DFT-r2SCAN predicts that Pb3SnTe4 (space group R-3m) has a ΔE<sub>f</sub> of -0.45 eV atom⁻¹.
DFT-HSE06 predicts that PtTe<sub>2</sub> (space group P-3m1, #164) ((0001) in-plane biaxial strain of -1.6%) has a density of states within about 0.2 eV of the Fermi energy of 0.302 states/eV per atom, a mean Fermi velocity ⟨v<sub>F</sub>⟩ of 5.054 10⁵ m/s, a strain energy per atom of 6.763 meV per atom and an average in-plane stress (tensile positive) of -2.447 GPa.
HSEsol predicts that CrReFeAl (space group Pmmm, #47) has a density of states within about 0.4 eV of the Fermi energy of 0.381 states/eV per atom and a Γ-point frequency of the computational cell's topmost phonon branch of 465.8 cm^-1.
DD-r2SCANH predicts that La2ZnPdO6 (space group R-3) has a computed E<sub>g</sub> (direct) of 3.284 eV.
DFT-r2SCAN gives GaAl<sub>4</sub>P<sub>2</sub>As<sub>3</sub> (space group I-4m2, #119) (uniaxial strain ε = -1.5% along [110]) an average transverse strain of 0.490 %.
r2SCAN0 gives In<sub>2</sub>Ga<sub>2</sub>AsP<sub>3</sub> (space group R3m, #160) (0.5 GPa) a computed E<sub>g</sub> (direct) of 1.648 eV.
DFT-r2SCAN gives MnPbO3 (space group R-3) a lowest zone-center optical phonon frequency (negative if imaginary) of 85.44 cm^-1.
DFT-r2SCAN predicts that Al3GaC2O2 (space group Fmm2) has a longest Ga–neighbour distance in the first coordination sphere of 1.905 Å.
PET-MAD-S 1.6 (machine-learned potential) predicts that Mo4ZnAlC2 (space group P-6m2) has a polycrystalline shear modulus in the Voigt-Reuss-Hill approximation of 94.15 GPa, a Hill-averaged Young's modulus of 237.1 GPa, an elastic stiffness constant C<sub>11</sub> of 267.1 GPa, an elastic stiffness constant C<sub>12</sub> of 87.10 GPa, an elastic stiffness constant C<sub>13</sub> of 121.3 GPa and an elastic stiffness constant C<sub>33</sub> of 291.5 GPa.
SevenNet-0 (machine-learned potential) gives Na2SbO3F (space group I4mm) a cell volume per atom of 13.6 Å³ per atom.
As measured, SrZnO2 (Pnma) has a volume of 13.90 Å³/atom (diffraction). DFT-PBEsol gives SrZnO<sub>2</sub> (space group Pnma, #62) a cell volume per atom of 13.5 Å³ per atom.
DFT (LDA) gives In<sub>3</sub>Ga<sub>2</sub>P<sub>4</sub>Sb (space group Cm, #8) (+1.5% [100]/[010] shear strain) a strain energy per atom of 0.497 meV per atom and a τ of 0.438 GPa.